Benchmark for Hf3Ni2Si3 (Cmcm)

Volume: calculated: DFT (PBEsol) 14.85 Å³/atom; PET-OMat-S (machine-learned potential) 15.26 Å³/atom; PET-MAD-S 1.6 (machine-learned potential) 15.01 Å³/atom; DFT (PBE) 15.31 Å³/atom; DFT (r2SCAN) 15.06 Å³/atom; MACE-MPA-0 (machine-learned potential) 15.26 Å³/atom; SevenNet-0 (machine-learned potential) 15.31 Å³/atom; r2SCAN+rVV10 14.95 Å³/atom; DFT (LDA) 14.5 Å³/atom; SevenNet-l3i5 (machine-learned potential) 15.31 Å³/atom | expt.: 15.35 Å³/atom (diffraction)
Density: calculated: DFT (PBE) 9.97 g/cm³; DFT (PBEsol) 10.3 g/cm³; DFT (LDA) 10.51 g/cm³; DFT (r2SCAN) 10.16 g/cm³ | expt.: 9.97 g/cm³ (orthorhombic, X-ray density, X-ray diffraction)